First-principles data

At the mTASK level, Cu1 S3 Sn1 Y1 (P2₁/m, #11) shows an electron effective mass m* of 0.53 m_e.

According to HSE06, Nb1 Ru2 Ta2 W1 (Cmmm, #65) (pressurized to 5 GPa) has a cell volume per atom of 15.7 Å^3/atom.

According to WC, Ag3 Ge1 (Pm3̄m, #221) has an average DOS within approximately ±0.2 eV of the Fermi level of 0.315 states/eV per atom and a Fermi-surface average of vF of 10.45 10⁵ m/s.

According to LDA, 15R-ZnS (R3m, #160) (uniaxial strain ∥ [11̄00]: -4.5%) has an E_strain of 11.39 meV/atom and a σ_uniaxial (tensile > 0) of -4.121 GPa.

According to WC, Lu4CS2 (Cmmm) has an average DOS within approximately ±0.2 eV of the Fermi level of 0.431 states/eV per atom.

According to HSE06, BaPtGe3 (Fmm2) has an average DOS within approximately ±0.4 eV of the Fermi level of 0.286 states/eV per atom.

At the LDA level, Al3 As1 P1 Sb1 (P3m1, #156) shows a frequency of the lowest Γ-point optical mode (negative values denote imaginary frequencies) of 52.93 cm^-1.

According to HISS+SOC, β-AuSe (remark: doubtful) has a calculated minimum vertical band gap of 1.835 eV.

According to MGGAC, Ge1 Ni2 Si1 Y2 (P6̄m2, #187) (keeping the La₂Ni₂GeSi lattice) has a calculated band-gap energy of 0.00 eV.

According to LDA+U, Li2TiN2 (P-3m1) (+1.2% uniaxial strain along [1-100]) has an E_strain of 1.384 meV/atom and a σ_uniaxial (tensile > 0) of 4.353 GPa.

At the HSE06 level, As3 B7 P2 Sb2 (R3m, #160) shows a calculated minimum vertical band gap of 2.108 eV and a hole effective mass mh* harmonically averaged over directions of 0.297 m_e.

At the PBEsol level, Al4 Cu5 In1 (P4/mmm, #123) shows a cell volume per atom of 13.7 Å^3/atom.

Experimentally, Nb1 O1 (Pm-3m) at ambient pressure has a band gap of 0 eV (a metal, no gap). At the HSE06 level, Nb1 O1 (Pm3̄m, #221) (pressurized to 5 GPa) shows a calculated band-gap energy of 0.00 eV.

According to LDA, Au6 In1 (P4/mmm, #123) has an average DOS within approximately ±0.2 eV of the Fermi level of 0.310 states/eV per atom.

According to HSE06, Cu4 Nb1 Rh1 (F4̄3m, #216) (pressurized to 9 GPa) (remark: without LO-TO splitting) has a highest phonon wavenumber at q = 0 (without LO–TO splitting) of 410 cm^-1.

At the HSEsol level, Se8 Sn3 V1 (P2/m, #10) shows a total magnetic moment per atom of 0.09 μB/atom.

At the MACE-MPA-0+D3(BJ) (machine-learned potential) level, Mg2 S1 Te4 Zn3 (R3m, #160) shows an E_f of -0.66 eV/atom.

According to PBEsol, LaScGa2 (P4/mmm) has an elastic stiffness constant C13 of 53.92 GPa, an elastic stiffness constant C33 of 117.6 GPa, an elastic stiffness constant C44 of 56.29 GPa and a VRH Poisson's ratio of 0.284.

At the r²SCAN level, As2 In6 N3 P1 (P31m, #157) (pressurized to 8 GPa) shows a unit-cell edge length a of 6.510 Å, a unit-cell edge length c of 6.362 Å, a ρ of 6.483 g/cm^3, a mean NN distance of 2.239 Å, a minimum first-shell distance around N of 2.130 Å and a first-shell N bond distance (max.) of 2.237 Å.

According to BEEF-vdW, Sc1 Ti1 Zn1 (P4/nmm, #129) has an E_f of -0.18 eV/atom.

According to PET-OMAD-S (machine-learned potential), Mo1 Ru2 V3 (P4/mmm, #123) has an E_f of -0.25 eV/atom.

According to GFN1-xTB (tight binding), Al3 As1 B1 P3 (Pmm2, #25) has a bulk modulus B0 of 84 GPa.

According to HISS, As1 Cu1 Sr1 (P6₃/mmc, #194) has a calculated band-gap energy of 0.91 eV.

According to LDA, As1 Ga2 In3 Sb4 (R3m, #160) (uniaxial strain ∥ [0001]: -2.25%) has a cell volume per atom of 29.8 Å^3/atom.

At the OFR2 level, Ag1 P1 Pt5 (P4/mmm, #123) shows a cell volume per atom of 15.3 Å^3/atom.

At the r²SCAN level, B3 Ga1 O12 Sc4 (P1̄, #2) shows a frequency of the lowest Γ-point optical mode (negative values denote imaginary frequencies) of -120.8 cm^-1, a relative permittivity εr (electronic contribution, averaged over directions) of 3.600 and a long-wavelength index of refraction (isotropic average) of 1.897.

According to PBEsol, P1 Sr1 Zn2 (I4̄m2, #119) (keeping the SrAu₂P lattice) has an in-plane ρλ product of 17.41 10⁻¹⁶ Ω m² and a c-axis resistivity–mean free path product of 26.64 10⁻¹⁶ Ω m².

In the lab, Ti2Pd (I4/mmm) shows a volume of 16.00 Å³/atom (diffraction). At the PET-OMAD-S (machine-learned potential) level, MoSi2-type Ti₂Pd (I4/mmm, #139) shows a cell volume per atom of 15.5 Å^3/atom.

At the TM level, Zr4CO3 (Pm-3m) shows an E_f of -2.17 eV/atom.

At the HSE06 level, Al3 Mo1 Ti2 (P2/m, #10) shows a calculated band-gap energy of 0.00 eV.

At the N12 level, CoAlSi (F-43m) shows an average DOS within approximately ±0.2 eV of the Fermi level of 0.617 states/eV per atom, a Fermi-surface average of vF of 5.853 10⁵ m/s, a Voigt–Reuss–Hill shear modulus of 57.18 GPa, a Hill-averaged Young's modulus of 153.7 GPa, an elastic stiffness constant C11 of 239.4 GPa and an elastic stiffness constant C12 of 127.0 GPa.

At the PBEsol level, Al8CuIr3 (P422) shows a ρ of 7.626 g/cm^3, a mean NN distance of 2.556 Å, a unit-cell edge length a of 5.926 Å, a unit-cell edge length c of 5.309 Å, a mean nearest-neighbour (NN) distance of copper for a coordination number of 10 of 2.595 Å and a mean nearest-neighbour (NN) distance of iridium for a coordination number of 10 of 2.579 Å.